Simulation summary

indium gallium aluminum nitride (In$_{2}$Ga$_{3}$Al$_{2}$N$_{7}$) (Cm); TASK; calculated maximum bandgap in the neighbourhood of the Fermi energy: 2.150 eV; calculated energy gap between occupied and unoccupied states: 2.150 eV
cadmium mercury zinc sulfide (CdHg$_{3}$Zn$_{4}$S$_{8}$) (P3m1); BEEF-vdW; calculated maximum bandgap in the neighbourhood of the Fermi energy: 0.463 eV; calculated energy gap between occupied and unoccupied states: 0.463 eV
ordered In$_{0.5}$Al$_{0.5}$P (Pmm2), neutral Cu$_{i}$, 24 atoms/cell; DFT-PBEsol; calculated maximum bandgap in the neighbourhood of the Fermi energy: 0.783 eV; calculated energy gap between occupied and unoccupied states: 0.000 eV [experimental value: In0.5Al0.5P (alloy, F-43m): smallest direct gap 2.61 eV (film, 6e+17 carriers per cm³, p-type cladding layer in laser structure, photoreflectance)]
wolframite-type gallium tantalate, P$_{Ga}$, site fraction 1/4; DFT-HSE06; calculated maximum bandgap in the neighbourhood of the Fermi energy: 2.716 eV; calculated energy gap between occupied and unoccupied states: 2.716 eV [experimental value: undoped GaTaO4 (P2/c): band gap 4.61 eV (powder, diffuse reflectance)]